DFT results

ZrTiP2O [C2/m] | r²SCAN | density of electronic states g(E) within roughly 0.2 eV on either side of the Fermi level: 0.173 states/eV per atom
Cu2Sb-type MnAlGe [P4/nmm], at 20 GPa | HSEsol | density of electronic states g(E) within roughly 0.2 eV on either side of the Fermi level: 0.203 states/eV per atom | spin polarization near the Fermi level: 50.99 % | largest single-site spin moment (m$_{max}$): 2.608 μB; vs expt.: MnAlGe (P4/nmm) at ambient pressure: ordered moment 1.4 μB (powder, for Mn, neutron diffraction)
Mg$_{4}$CuGa [I422], +3% biaxial strain parallel to (100), zero out-of-plane strain | HSE03 | density of electronic states g(E) within roughly 0.2 eV on either side of the Fermi level: 0.337 states/eV per atom | energy relative to the unstrained structure: 10.77 meV atom⁻¹ | mean biaxial stress (tension positive): 2.751 GPa
MoFeCoSi [F$\bar{4}$3m] | r2SCAN+rVV10 | density of electronic states g(E) within roughly 0.2 eV on either side of the Fermi level: 0.577 states/eV per atom | average band velocity magnitude at E$_{F}$: 3.300 10⁵ m/s | spin polarization near the Fermi level: 83.52 % | largest single-site spin moment (m$_{max}$): 1.382 μB